Computed values

WTa3 [P4/mmm] / EAM (force field) / elastic constant C44 101.1 GPa / Poisson's ratio (Hill average) 0.331 / longitudinal speed of sound in a polycrystal 4.335 km/s / transverse speed of sound in a polycrystal 2.177 km/s / elastic Debye temperature 280.9 K
GeSiN2O [Cc], Cc ordering, 71% unlike pairs / HSE06+D3(BJ) (remark: doubtful: it includes the strain energy of another functional's geometry) / energy relative to the P21 order -1.825 meV/atom
Pt3TeSe5 [P3m1], +4.5% (0001) biaxial strain / PBE+D3(BJ) / volume 21.0 Å³/atom
Y2NiAlO6 [R-3] / DFT-PBEsol / density of states within about 0.2 eV of the Fermi level 0.339 states/eV per atom / spin polarisation near the Fermi level 100 % / largest spin moment on one atom 0.740 μB
Ba2SrTi3O9 [Cmmm], at 10 GPa / DFT-PBEsol / mean electron mass 0.53 m_e
ZrO2 [P4_2/nmc], -3.6% (001) biaxial strain / DFT-HSE06 / calculated band gap 6.06 eV; vs observed: unstrained ZrO2 (tetragonal, P42/nmc): band gap = 5.8 eV
GdCu5 [P6/mmm] / DFT-PBEsol / lattice constant a 4.987 Å / lattice constant c 4.023 Å / density 9.101 g/cm³ / mean distance to the nearest neighbour 2.541 Å / shortest distance from Gd to its first shell of neighbours 2.879 Å / longest distance from Gd to its first shell of neighbours 3.204 Å; vs observed: a = 5.017, c = 4.129 Å (X-ray diffraction)
ScAl3O6 [R3], +2.4% axial strain in the [0001] direction / MACE-MPA-0 (machine-learned potential) / energy relative to the unstrained cell 4.823 meV/atom / uniaxial stress, positive in tension 6.868 GPa
Ag2InAlSe4 [Aem2] / PBE0 (remark: doubtful: it includes the strain energy of another functional's geometry) / energy relative to the I-4 order 42.28 meV/atom
zinc-blende GaAs [F-43m] / DFT-PBEsol (remark: without LO-TO splitting) / top optical phonon 268 cm-1; vs observed: highest zone-centre phonon = 269 cm⁻¹ (far-infrared ellipsometry)
Cs2PbSiO4 [P-3m1] / MACE-MPA-0 (machine-learned potential) / elastic constant C11 62.24 GPa / elastic constant C12 99.77 GPa / elastic constant C13 38.15 GPa / elastic constant C33 116.5 GPa / elastic constant C44 20.09 GPa
Au2In3Sb [R3m] / SCAN (remark: doubtful: it includes the strain energy of another functional's geometry) / energy of formation -0.30 eV/atom